Simulation summary

C16H15 (space group P-1), at 0.5 GPa by SevenNet-l3i5+D3(BJ) (machine-learned potential) → V/N 8.2 Å³/atom
Rh2Eu (space group Fd-3m) by PBEsol → net magnetic moment μ 2.11 μB per atom
CuNi5 (space group P-6m2) by BLYP → net magnetic moment μ 0.48 μB per atom
CrV6Ge (space group Pm-3) by PBEsol → N(E) within ~0.2 eV of EF 0.835 states/eV per atom
Pd3Sc2Y (space group P4/mmm), biaxial ε∥ = -0.8%, (001) plane by LAK → N(E) within ~0.2 eV of EF 0.596 states/eV per atom
Ag3ZnCu2Gd6 (space group I4mm) by PBEsol → lowest zone-center optical phonon frequency (negative if imaginary) 39.56 cm^-1
B27 titanium monosilicide by r²SCAN+D3(BJ)-ATM → N(E) within ~0.2 eV of EF 0.273 states/eV per atom
Zn4CoHf5 (space group P4/mmm) by r2SCAN → single-crystal elastic constant C33 161.1 GPa, single-crystal elastic constant C44 25.48 GPa, VRH Poisson's ratio 0.379, longitudinal acoustic velocity (polycrystalline average) 3.916 km/s, aggregate shear-wave velocity VS 1.729 km/s, θD^el 225.2 K
tin monotelluride (space group P21/m) by rVV10 → Te-site bond length averaged over the 3 nearest neighbours 3.146 angstrom
Pb4Se5S (space group C2/m) by r2SCAN (remark: doubtful: it relaxed to a cell whose proportions differ from the given one's by over 8%) → N(E) within ~0.2 eV of EF 0.193 states/eV per atom
SnCo2Hf (space group P4/mmm) by PBEsol → V/N 14.9 Å³/atom; vs lab value: SnCo2Hf (Fm-3m): volume = 15.03 Å³/atom (diffraction)
Ag4RbFr3 (space group Pmmm) by r2SCAN → E_f 0.16 eV per atom
NaFeF6 (space group R-3) by PBEsol (remark: doubtful) → CBM effective mass 5.28 mₑ
AlInSrS4 (space group P4/nbm) by r2SCAN → E_f -1.51 eV per atom
CaSr4O5 (space group I4/m) by rigid-ion Morse (force field) (remark: without LO-TO splitting) → maximum zone-center phonon frequency (no LO-TO splitting) 436 cm^-1
BaAsO3 (space group Fm-3m) by HSE06 → theoretical electronic band gap 1.35 eV
SnPb5S3Te3 (space group P3m1), uniaxial strain ∥ [0001]: -1.2% by HSE06 → a-axis lattice constant 4.407 angstrom, unit-cell edge length c 21.26 angstrom, volumetric mass density 7.588 g/cm^3, mean nearest-neighbor separation 3.077 angstrom, minimum distance from Sn to its nearest neighbors 2.947 angstrom, longest Sn bond length in the first coordination shell 3.153 angstrom
thortveitite-type manganese(II) pyrovanadate, -2.4% biaxial (001) strain at constant perpendicular cell length by PBEsol (remark: doubtful: it relaxed to a cell whose proportions differ from the given one's by over 8%) → largest atomic spin magnetic moment 3.717 μB, E_strain 11.61 meV atom⁻¹, mean in-plane normal stress in the tension-positive convention -6.872 GPa; vs lab value: unstrained Mn2V2O7 (alpha, triclinic, P-1): ordered moment = 5.19 μB (single crystal, for Mn, 4 K, single-crystal neutron diffraction refinement)
Co7Rh (space group Fm-3m) by LDA (VWN) → net magnetic moment μ 1.45 μB per atom
C14N2H6SeS (space group P1), at a pressure of 3 GPa by ωB97X → theoretical lowest direct band-gap energy E_dir 6.745 eV
Ca3PClBr2 (space group P4/mmm) by HSE06 → volumetric mass density 2.911 g/cm^3, mean nearest-neighbor separation 2.893 angstrom, a-axis lattice constant 5.786 angstrom, unit-cell edge length c 5.904 angstrom, P-site bond length averaged over the 6 nearest neighbours 2.913 angstrom
beta-aluminium titanate by HISS → theoretical lowest direct band-gap energy E_dir 5.973 eV, directionally averaged hole effective mass (harmonic mean) 0.962 mₑ, modulus of rigidity (Hill average) 111.1 GPa, polycrystalline Young's modulus (Hill) 284.6 GPa, VRH Poisson's ratio 0.281, longitudinal acoustic velocity (polycrystalline average) 9.819 km/s; vs lab value: Young's modulus = 17 GPa (ceramic), Poisson's ratio = 0.3 (300 to 1260 K, mean over range, likely microcracked ceramic)
TiZr3Se8 (space group P-43m) by MACE-MPA-0 (machine-learned potential) (remark: without LO-TO splitting) → maximum zone-center phonon frequency (no LO-TO splitting) 238 cm^-1
Hg4CoY5 (space group P4/mmm), at a pressure of 1 GPa by r2SCAN → a-axis lattice constant 3.605 angstrom, unit-cell edge length c 18.46 angstrom, volumetric mass density 9.039 g/cm^3, mean nearest-neighbor separation 3.129 angstrom, minimum distance from Hg to its nearest neighbors 3.167 angstrom, longest Hg bond length in the first coordination shell 3.822 angstrom
iron(II) pyrophosphate (space group P21/c) by r2SCAN (remark: doubtful) → CBM effective mass 7.48 mₑ
WMo2Se6 (space group P-6m2) by HSE06 → theoretical lowest direct band-gap energy E_dir 1.698 eV
HgAg4Ge2O7 (space group Cc) by r2SCAN → volumetric mass density 7.207 g/cm^3, mean nearest-neighbor separation 1.931 angstrom, a-axis lattice constant 14.38 angstrom, b lattice parameter 5.852 angstrom, unit-cell edge length c 9.805 angstrom, interaxial angle β in the conventional cell 96.46 degrees
Fe6SiGe (space group P4/mmm), FM state by rMGGAC → N(E) within ~0.2 eV of EF 0.713 states/eV per atom, spin polarization P close to the Fermi level -46.48 %, largest atomic spin magnetic moment 2.680 μB
Rh3IrZr4As4 (space group P-43m) by PBEsol → theoretical electronic band gap 1.16 eV
Ti3Al (space group P63/mmc), +2.4% biaxial strain in the (10-10) plane by r²SCAN-L → V/N 17.0 Å³/atom; vs lab value: unstrained Ti3Al (P63/mmc): volume = 16.72 Å³/atom (300 K, diffraction)
Al3SiCP2N (space group Cm) by MACE-MPA-0 (machine-learned potential) → bulk modulus B0 111 GPa
Ni2CaSb2 (space group P4/nmm) by r2SCAN → V/N 19.7 Å³/atom